DFT results

Calculations on Tl2PbBr4 (space group I-42d) with PBEsol yield a volume of 30.7 Å³/atom.
Calculations on Hg2GeO4 (space group I41/a) with r2SCAN+U yield a volume of 18.4 Å³/atom. In the lab, Hg2GeO4 (Fddd) shows a volume of 14.35 Å³/atom (diffraction).